Simulation summary

Q: What does G0W0 with spin-orbit coupling give for the barium zinc hydride BaZnH4 in Pnma, No. 62?
A: The calculated band gap is 4.94 eV.

Task: estimate the HSE06 result for the lanthanum protactinium oxide LaPaO4 in R-3m, No. 166.
Answer: calculated band gap 4.97 eV

Q: What does r²SCAN give for BeTeO4 in I-4, No. 82?
A: The calculated band gap is 3.51 eV.

Q: What does r²SCAN give for GaTi4Ge3Sb3Te in Pm, No. 6?
A: The calculated band gap is 0.00 eV.

Q: What does HSE06 give for the cesium sodium tantalum telluride Cs2NaTaTe4 in P4_2/nnm, No. 134?
A: The calculated band gap is 1.67 eV.

Q: What does r²SCAN give for spinel Sn3N4 in Fd-3m?
A: The calculated band gap is 0.92 eV.
In the lab, it shows a band gap of 1.55 eV (γ, spinel).

Task: estimate the r2SCANh result for Pt31GeS32 in Imm2, No. 44.
Answer: calculated band gap 0.89 eV

Q: What does r2SCANh give for W24AsN47 in P1, No. 1?
A: The calculated band gap is 0.90 eV.

Task: estimate the r2SCAN+rVV10 result for the gallium tin fluoride GaSnF7 in P2_1, No. 4.
Answer: calculated band gap 4.07 eV

Q: What does r²SCAN give for W2ReRh3 intermetallic in P2/c, No. 13?
A: The calculated band gap is 0.00 eV.

Q: What does r2SCAN+rVV10 give for CsPt4Cd2In5 intermetallic in P4/nmm, No. 129?
A: The calculated band gap is 0.00 eV.

Q: What does HSE06 give for La15AuO24 in P-1?
A: The calculated band gap is 3.54 eV.

Task: estimate the r²SCAN result for the indium tantalum tungsten selenide InTa2WSe6 in P-6, No. 174.
Answer: calculated band gap 0.00 eV

Task: estimate the r²SCAN result for the zirconium titanium nitride ZrTi2N3 in P-3m1, No. 164.
Answer: calculated band gap 0.00 eV

Task: estimate the HSE06 result for MnSiN2 in Pna2_1, No. 33.
Answer: calculated band gap 3.83 eV
In the lab, MnSiN2 (Pna21) shows a band gap of 3.5 eV (powder, diffuse reflectance).

Q: What does r2SCANh give for WTi7Lu15LiO40 in P1, No. 1?
A: The calculated band gap is 3.76 eV.